Computed values

Sc$_2$MgS$_4$ (No. 227) | PBE0 | calculated largest gap near E$_F$ 3.321 eV | calculated occupied-unoccupied gap 3.321 eV [expt.: band gap 3.0 eV (powder, 300 K, optical)]
Mo$_3$WS$_4$Se$_4$ (No. 6), neutral Se-site vacancy (site 4 of 4), periodic cell with 24 atoms | GFN1-xTB (tight binding) (remark: doubtful: it relaxed to a cell whose proportions differ from the given one's by over 8%) | calculated largest gap near E$_F$ 0.389 eV | calculated occupied-unoccupied gap 0.389 eV
Ge$_5$Si$_3$ (No. 156) | GFN1-xTB (tight binding) | calculated largest gap near E$_F$ 0.240 eV | calculated occupied-unoccupied gap 0.240 eV
Pb$_2$Sr$_2$O$_3$S (No. 42) | rev-vdW-DF2 | calculated largest gap near E$_F$ 0.647 eV | calculated occupied-unoccupied gap 0.647 eV
ZrLi$_2$N$_2$ (No. 164) | DFT (r2SCAN) | calculated largest gap near E$_F$ 2.090 eV | calculated occupied-unoccupied gap 2.090 eV
SiGe$_5$N$_8$ (No. 6) | PBE0@PBE | calculated largest gap near E$_F$ 4.798 eV | calculated occupied-unoccupied gap 4.798 eV
paraelectric SbSI, Si-on-Sb substitution, on 1 of 8 sublattice sites | r2SCAN0 | calculated largest gap near E$_F$ 2.711 eV | calculated occupied-unoccupied gap 2.711 eV | total spin moment per cell 1 μB | maximum local spin moment 0.281 μB [expt.: undoped SbSI (Pnma): band gap 1.88 eV]
Sc$_3$InN$_4$ (No. 25), +2% in-plane biaxial strain, (001)-oriented (hexagonal parent {10-10}) | PBE0 | calculated largest gap near E$_F$ 2.947 eV | calculated occupied-unoccupied gap 2.947 eV
AlGa$_3$S$_6$ (No. 8) | HSE03 | calculated largest gap near E$_F$ 1.954 eV | calculated occupied-unoccupied gap 1.954 eV
PbSi$_4$C$_5$ (No. 82), neutral native Si interstitial, periodic cell with 30 atoms | PBE0@PBE (remark: doubtful) | calculated largest gap near E$_F$ 1.073 eV | calculated occupied-unoccupied gap 1.073 eV
GeSi$_2$N$_4$ (No. 160), C-on-N substitution (site 3 of 4), on 1 of 16 sublattice sites | DFT (PBE) | calculated largest gap near E$_F$ 1.596 eV | calculated occupied-unoccupied gap 0.000 eV
Cd$_6$TeS$_3$Se$_2$ (No. 8), neutral Cd-site vacancy (site 6 of 6), periodic cell with 36 atoms | DFT (r2SCAN) | calculated largest gap near E$_F$ 1.278 eV | calculated occupied-unoccupied gap 0.000 eV
ZnCdMg$_2$O$_4$ (No. 99), Sb-on-Zn substitution, on 1 of 4 sublattice sites | DFT (PBEsol) | calculated largest gap near E$_F$ 0.769 eV | calculated occupied-unoccupied gap 0.000 eV
calcite-type AlBO$_3$, Ge-on-B substitution, on 1 of 8 sublattice sites | DFT (PBEsol) | calculated largest gap near E$_F$ 3.424 eV | calculated occupied-unoccupied gap 0.488 eV
AgO$_4$I (No. 121), Te-on-I substitution, with 25% tellurium and -1% equibiaxial strain parallel to (001) in the ordered crystal's frame | hybrid DFT (HSE06) (remark: doubtful) | calculated largest gap near E$_F$ 1.029 eV | total spin moment per cell 0.997 μB | maximum local spin moment 0.229 μB [expt.: undoped AgO4I (I41/a): optical gap 1.69 eV (powder, direct, UV-vis diffuse reflectance)]
GaAlPAs (Pmm2) | DFT (LDA) | calculated largest gap near E$_F$ 1.151 eV | calculated occupied-unoccupied gap 1.151 eV